First-principles data

Crystal, Symmetry, Functional, Remark, Elastic Debye temperature [K], lab value
AsSAt, P21/m, LDA, -, 122.0, -
PNSe, P32, PBEsol, -, 350.3, -
PtS-type PtO, -, r2SCAN, -, 257.9, -
SnHgAg₂S₂Te₂, C2, PBEsol, -, 163.8, -
BaGeS₂, Pm, PBEsol, -, 263.4, -
GeO2, Pna21, r2SCAN, -, 308.3, "GeO2 (rutile, P42/mnm): Debye temperature 773.3 K (293 K, from elastic constants, Hill average of single-crystal elastic constants, ultrasonic pulse)"
PbCd₂SiPAs₃, P1, SevenNet-0 (machine-learned potential), -, 143.6, -
MgMoIr₂ intermetallic, P4/mmm, PBEsol, -, 395.1, -
Ni₂AgSb (nickel silver antimonide), Fm3̄m, PBEsol, -, 248.5, -
Mg2Y, I4/mmm, HSE06, -, 316.9, -
CsLiMnTe₂ (cesium lithium manganese telluride), I4̄m2, HSEsol, not the ground state, 175.4, -
AlIn₃As₂Sb₂, Cmm2, BEEF-vdW, -, 221.9, -
Sr₂SnPbSi (strontium tin lead silicide), Pm, PBEsol, -, 180.0, -
PbSn₂SiO₈, C2/m, r2SCAN, -, 548.0, -
ZrNbCN, Pmm2, PBEsol, -, 668.1, -
LiNbO3-type MgTiO3, R3c, PBEsol, -, 712.8, "MgTiO3 (R-3): Debye temperature 687 K (from elastic constants, from the density and sound velocities measured by Liebermann)"